Crystal & Space group & System & Theory & Remark & Result & lab value \\
\hline
tetragonal stannous telluride & I4/mmm & - & PET-MAD-S 1.6 (machine-learned potential) & - & ΔEf -0.3 eV/atom & SnTe (Fm-3m): formation enthalpy -60.6 kJ/mol (give or take 0.043, at 298 K, by mass spectrometry of the vapour) \\
Hg2MgSeTe2 & P3m1 & - & DFT-HSE06 & - & average volume per atom 32 A^3/atom & - \\
C8H16N2O8S2 & P-1 & -1.5% uniaxial strain along [001], other dimensions held & HISS & doubtful & directional harmonic mean hole mass ⟨1/mh*⟩⁻¹ 8.256 m₀ & - \\
tetragonal carbon diselenide & P42/mnm & external pressure of 3 GPa & DFT (LDA) & doubtful & directional harmonic mean hole mass ⟨1/mh*⟩⁻¹ 0.585 m₀ & - \\